Computed values

PBEsol run on TaSrNO₂ [C2/m], neutral Ta monovacancy (site 2 of 3), periodic cell with 40 atoms (remark: doubtful) finished: net spin moment of the cell = 5 μB
HSE06 run on HgCd₅Se₂Te₄ [P3m1], Bi on the Se site (site 2 of 2), sublattice concentration 1/6 finished: largest spin moment on one atom = 0.283 μB
LDA run on Zr2NbMoN4 [Pmm2] finished: lattice constant a = 3.005 Å, lattice constant b = 5.463 Å, lattice constant c = 5.210 Å
PBE run on HfZrO4 [P-4m2], neutral Cu interstitial, 24-atom cell, from the pure elements (remark: doubtful: it includes the strain energy of another functional's geometry) finished: formation energy = 6.4 eV
r2SCAN run on TiO₂ (titanium dioxide), film, in (110) orientation,, thickness t ≈ 12 Å finished: electron affinity = 4.4 eV
PBE run on ZnSnSeTe(112̄0) slab [R3m], 8.1 Å slab finished: surface energy = 0.1 J/m²
PBE+D3(BJ) run on antifluorite Mg2Ge [Fm-3m], Zn substituting for Mg, 1 in 16 finished: computed gap between filled and empty levels = 0.000 eV
AM05 run on GeCSi10 [P1], neutral Si vacancy (site 3 of 10), 36-atom cell, from the pure elements (remark: doubtful: it includes the strain energy of another functional's geometry) finished: formation energy = 2.8 eV
PBE run on double perovskite Sr2AlTaO6 [Fm-3m] finished: static dielectric constant = 27 [experiment: static permittivity 11.78 (cubic, ordered)]
PBEsol run on C15 W₂Hf [Fd3̄m], Na on the Hf site, sublattice concentration 1/8 finished: substitution energy = 4.7 eV
PET-OMat-S (machine-learned potential) run on zinc-blende gallium phosphide [F4̄3m], Ge on the P site, sublattice concentration 1/16 finished: substitution energy = 1.4 eV
PBE run on alpha-LiSiNO, neutral N monovacancy, 32-atom simulation cell, with respect to the elemental phases finished: formation energy = 5.3 eV
LDA run on ordered Hf₀.₇₅Ti₀.₂₅Si₀.₅Ge₀.₅ [Fmmm] finished: density of states within about 0.4 eV of the Fermi level = 0.553 states/eV per atom
r2SCAN run on Ni₃Te₂(010) slab [P2₁/m], 7.6 Å slab finished: work function = 4.8 eV
LDA run on Bi2InSbTe6 [Cm], sheet, 2 layers finished: hole mass (harmonic mean over directions) = 0.282 m_e
PBEsol run on In3Ga5N8 [P3m1], neutral Ga vacancy (site 1 of 5), 48-atom cell (remark: doubtful: the moment doesn't fit the electron count, so bands are partly filled on this k-mesh) finished: net spin moment of the cell = 2.788 μB, largest spin moment on one atom = 0.441 μB
rSCAN run on AlB₂ (aluminum diboride) [P6/mmm] finished: computed band gap = 0.0 eV
LDA run on 3R-tungsten disulfide, nanosheet, thickness of 3 layers finished: computed band gap = 1.1 eV [experiment: WS2 (R3m): optical gap 2.0 eV (nanostructure, 1 layer, 295 K, photoluminescence)]
LDA run on ordered Al₀.₂₅Ga₀.₇₅As [Cm] finished: shortest distance between two atoms = 2.431 Å
PBE run on ordered Cd₀.₂₅Hg₀.₂₅Zn₀.₅S [P3m1] finished: hole mass (harmonic mean over directions) = 0.291 m_e, shear modulus (Hill average) = 21.93 GPa, Young's modulus (Hill average) = 58.49 GPa, elastic constant C11 = 85.17 GPa, elastic constant C12 = 43.65 GPa
PBE+D3(BJ) run on trigonal tellurium(0001) slab [P3₁21], 9.9 Å slab finished: work function = 4.5 eV [experiment: Te (P3121): work function 4.95 eV]
PBE run on ReMoS₄, neutral S monovacancy (next to 2 Mo and 1 Re) in a sheet, 36-atom simulation cell, with respect to the elemental phases (remark: doubtful: it includes the strain energy of another functional's geometry) finished: formation energy = 1.0 eV
r2SCAN run on ordered HfSnS₃.₅Se₀.₅ [Cm], neutral S monovacancy (site 4 of 5), periodic cell with 24 atoms finished: mean outward shift of the defect site's first shell of neighbours = 0.229 Å, largest shift of a host atom = 0.432 Å
PBE run on SiSe2 [I-42d] finished: volume = 27 Å³ per atom [experiment: SiSe2 (Ibam): volume 28.25 Å³/atom (diffraction)]
PBEsol run on ScInGa2O6 [P-3m1], Zn substituting for Ga, 1 in 6 finished: substitution energy = 2.9 eV
PBEsol run on Au₂Y₃, film, in (100) orientation,, ≈8 Å thick, Au → Ag substitution at the outermost Au sites finished: density of states within about 0.2 eV of the Fermi level = 1.226 states/eV per atom
rVV10 run on hexagonal tungsten disilicide(0001) slab [P6₄22], 6.6 Å slab finished: work function = 4.6 eV [experiment: WSi2 (I4/mmm): work function 4.62 eV]
PET-OMat-S (machine-learned potential) run on NiPt2Fe3 [C2/m] finished: shear modulus (Hill average) = 74.43 GPa, Young's modulus (Hill average) = 196.0 GPa, highest zone-centre vibration of the computed cell = 244.0 cm⁻¹, energy of mixing from NiFe and PtFe in the R-3m structure = -9.623 meV/atom, Poisson's ratio (Hill average) = 0.316, longitudinal speed of sound in a polycrystal = 4.627 km/s
HSE06@PBE run on SbAsNb₂O₈ [Pm] finished: computed band gap = 3.8 eV
r2SCAN run on Si5C [I-4m2], (100) surface, 5.4 Å film, hydrogen-capped finished: surface energy relative to the bulk and H2 molecules = -0.271 J/m²
PBEsol run on Cu₂BaAs₂ [I4/mmm], Ag on the Cu site, sublattice concentration 1/10 finished: substitution energy = 0.3 eV
PET-OMAD-S (machine-learned potential) run on Ta4NbN5 [P-6m2], neutral Ta vacancy (site 1 of 2), 40-atom cell, from the pure elements finished: formation energy = 2.8 eV